{"formula": "TiCo2Al", "sg": "Imm2, orthorhombic", "xc": "DFT (LDA)", "remark": "doubtful: it includes the strain energy of another functional's geometry", "formation energy [eV/atom]": -0.5, "measured": "TiCo2Al (Fm-3m): formation enthalpy -220 kJ/mol (powder, 298 K, high-temperature direct synthesis calorimetry)"}
{"formula": "MoPt3Cu2", "sg": "P4/mmm, tetragonal", "xc": "DFT-HSE06", "remark": "doubtful: it includes the strain energy of another functional's geometry", "formation energy [eV/atom]": -0.3}
{"formula": "MgYAl4", "sg": "Immm, orthorhombic", "xc": "DFT-r2SCAN", "formation energy [eV/atom]": -0.3}
{"formula": "Cu4ZrSnS6", "sg": "Cm", "xc": "PET-MAD-S 1.6 (machine-learned potential)", "formation energy [eV/atom]": -0.7}
{"formula": "In2Ag2Au2BiSb", "sg": "Amm2", "xc": "DFT-PBEsol", "formation energy [eV/atom]": -0.1}
{"formula": "SrPdSb", "sg": "P-6m2", "xc": "DFT-PBEsol", "formation energy [eV/atom]": -0.9}
{"formula": "LaTaO4", "sg": "C2/c", "xc": "DFT-HSE06", "formation energy [eV/atom]": -3.4}
{"formula": "HfNb3In2", "sg": "P1, triclinic", "xc": "DFT-PBEsol", "remark": "doubtful: it relaxed to a cell whose proportions differ from the given one's by over 8%", "formation energy [eV/atom]": 0.0}
{"formula": "Cu3Sc2AlSiSe8", "sg": "P-4, tetragonal", "xc": "DFT-PBEsol", "formation energy [eV/atom]": -0.7}
{"formula": "HfTa4CN3", "sg": "Cm", "xc": "PET-OMAD-S (machine-learned potential)", "formation energy [eV/atom]": -1.1}
{"formula": "Hf2C", "sg": "R-3m, rhombohedral", "xc": "WC", "remark": "doubtful: it includes the strain energy of another functional's geometry", "formation energy [eV/atom]": -0.7}
{"formula": "ZrTaNb4W2S16", "sg": "Amm2, orthorhombic", "xc": "r²SCAN+D3(BJ)", "formation energy [eV/atom]": -1.2}